First-principles data

BiNbO4 in C2/c, (010) surface, 5.6 Å film; MS1; theoretical minimum direct energy gap: 3.133 eV; vs experiment: bulk BiNbO4 (P-1): band gap 3.36 eV (powder, diffuse reflectance)
Ti4In, (010) film, about 8 Å thick ({001} on the underlying tetragonal axes), with Tl for the outermost In; HSE; density of electronic states g(E) within roughly 0.2 eV on either side of the Fermi level: 0.396 states/eV per atom; spin polarization near the Fermi level: 17.93 %; largest local magnetic moment (spin contribution): 1.229 μ_B
Zr3PtNiAuZn3 in P3, neutral Au-on-Zr antisite, 27-atom cell; r²SCAN; density of electronic states g(E) within roughly 0.4 eV on either side of the Fermi level: 0.565 states/eV per atom
monoclinic Mg2Cd4S4TeSe in Cm; r²SCAN; harmonic mean of the directional hole effective masses: 0.369 m_0; excess enthalpy over a mechanical mixture of P3m1 MgCd2S2Te and P3m1 MgCd2S2Se: 2.083 meV atom⁻¹
hexagonal Zr5In in P-62m; GGA-PBEsol; density of electronic states g(E) within roughly 0.4 eV on either side of the Fermi level: 1.034 states/eV per atom
orthorhombic In6NP5 in Pmm2; r²SCAN; cell length a: 4.067 Å; b lattice parameter: 12.29 Å; c-axis length: 5.711 Å
(010) monoclinic Sr4SbBr5 surface in C2/m, 9.2 Å thin film; HSE; theoretical bandgap energy: 1.7 eV
Cd6SeTe5 in P1, Br substituting for Se, 1 in 4; SevenNet-0 (machine-learned potential); ΔE_sub: -0.3 eV
hexagonal NbSe2 in P6_3/mmc, substitutional Co impurity at the Nb site (CoNb) (site 2 of 2), 1 out of 12; r²SCAN (remark: doubtful: it includes the strain energy of another functional's geometry); ΔE_sub: 2.6 eV
Mg5Ag5Zn2 in C2/m, Sn substituting for Zn, 1 in 6; GGA-PBEsol; ΔE_sub: -0.2 eV
(110) cubic VIrCoAl surface in F-43m, 8.3 Å thin film; DFT-LDA; theoretical bandgap energy: 0.0 eV
hexagonal BaSrPt8B2 in P6/mmm; r²SCAN; cell length a: 5.608 Å; c-axis length: 7.495 Å
monoclinic Ta2MnFe7Cd2 in Pm; PBEsol+DMFT; max. long-lived d moment (PM state): 1.461 μ_B; largest unscreened (instantaneous) d-shell local moment: 2.417 μ_B; quasiparticle mass enhancement: 2.445
(010) orthorhombic FeGaGe surface in Fddd, 4.3 Å thin film; GGA-PBEsol; density of electronic states g(E) within roughly 0.2 eV on either side of the Fermi level: 0.680 states/eV per atom; spin polarization near the Fermi level: -39.80 %; largest local magnetic moment (spin contribution): 1.861 μ_B
(101) tetragonal MgZrN2 surface in I4_1/amd, 16.0 Å thin film; r²SCAN; ionisation energy: 4.3 eV
KHgSe, (001)-oriented slab, thickness t ≈ 7 Å (ordered-cell indices), Cs substitution at the outermost K sites; HSE06@PBE; theoretical bandgap energy: 1.6 eV